PBEsol predicts that a (11-20)-oriented surface of CoRh [P-6m2] (3.9 Å thick) (remark: doubtful) has a DOS near E_F (about ±0.2 eV) of 1.441 states/eV per atom and a spin polarisation in the vicinity of the Fermi level of -13.94 %. MACE-MPA-0+D3(BJ) (machine-learned potential) gives Al4La3O12Y [Im-3m] (remark: doubtful: the cell and its end members may not have kept one structure) an excess enthalpy over a mechanical mixture of Pm-3m LaAlO3 and Pm-3m YAlO3 of 2.420 meV per atom. PBE gives GaTe2Tl [I4/mcm] a mean atomic volume of 32.3 Å³ per atom. As measured, it has a volume of 30.48 Å³/atom (diffraction). r2SCAN predicts that a (110)-oriented surface of STh [Fm-3m] (8.0 Å thick) has an E_vac − E_F of 3.06 eV. Experimentally, STh (Fm-3m) has a work function of 3.4 eV (Richardson value, A = 100 A/cm2K2, thermionic emission). LDA predicts that a neutral Ti-on-Si antisite (site 1 of 2) in TiSiC2 [P3m1] (32-atom cell, from the pure elements) (remark: doubtful: it includes the strain energy of another functional's geometry) has a formation enthalpy of 0.35 eV. PBEsol gives Cu substituting for Au in Mg3Au [P63/mmc] (1 in 8) (remark: doubtful: it includes the strain energy of another functional's geometry) a substitutional energy of 1.60 eV. PET-OMAD-S (machine-learned potential) predicts that a (010)-oriented surface of CaMgSi [Pnma] (4.4 Å thick) has a surface energy per unit area of 0.91 J/m^2. rev-vdW-DF2 gives TiMoTe4 [P-6m2] a lattice parameter a of 3.625 Å and a c-axis lattice parameter of 13.75 Å. PBE gives CuGaTe2 [R-3m] a formation energy of -0.11 eV atom⁻¹. Measurements on CuGaTe2 (I-42d) find a formation enthalpy of -168.2 kJ/mol. LDA predicts that a (010)-oriented surface of AlAsGa2P2 [Cm] (7.8 Å thick) has a calculated energy gap of 1.10 eV. r2SCAN predicts that ordered AgAl0.5Ga0.5Te2 [I-4] has a bulk modulus B of 47 GPa. PBE+D3(BJ) gives a two-dimensional (2D) nanosheet of ordered W0.5Mo0.5S0.5Se1.5 [Cm] (number of layers: 2) a cleavage energy of 0.55 J/m^2.